Computed values

formula  symmetry  case  observed  method  atomic volume [Å³ per atom]
scandium monotelluride (ScTe)  P6_3/mmc  ε_[11-20] = +3%, uniaxial  unstrained ScTe (P63/mmc): volume 24.71 Å³/atom (293 K, diffraction)  r2SCAN meta-GGA  25.8
IrCu2Al3  Fmm2  -  -  DFT (PBE)  14.1